DFT results

[revPBE] RuIr in Cmmm, No. 65: magnetic moment = 0.43 μ_B/atom
[GGA-PBE] Li2Ag2Sn2Sb3As in Fmm2: unit-cell parameter a = 9.257 Å, lattice parameter b = 9.419 Å, c = 12.48 Å, crystal density = 5.537 g/cm3, mean NN distance = 2.719 Å, shortest Li nearest-neighbour distance = 2.735 Å
[GGA-PBEsol] LiCo3O6 in C2/m, No. 12, (001) biaxial strain, ε = +1%: largest atomic spin magnetic moment = 0.546 μB, total energy per atom referenced to zero strain = 2.258 meV/atom, average of the two in-plane principal stresses (tension taken as positive) = 4.013 GPa
[PBE+D3(BJ)] TiSnS4 in P3m1, No. 156, -0.75% axial strain in the [11-20] direction: average transverse strain = 0.166 %
[HSE] TiSiO4 (titanium orthosilicate) in F222, No. 22: calculated minimum direct band gap = 5.340 eV
[GGA-PBEsol] HfN in P63/mmc, +1.6% uniaxial strain along [0001]: calculated band gap = 0.00 eV [experiment: unstrained HfN (Fm-3m): band gap = 0 eV (a metal, no gap)]
[GGA-PBE] Mn2FeCo in Pmm2, -2% uniaxial strain along [001] (remark: doubtful): mean atomic volume = 10.3 Å³ per atom
[LDA] Hf2ZrSnSe8, 2D slab, in-plane strain: -1%, biaxial: E_vac − EF = 5.73 eV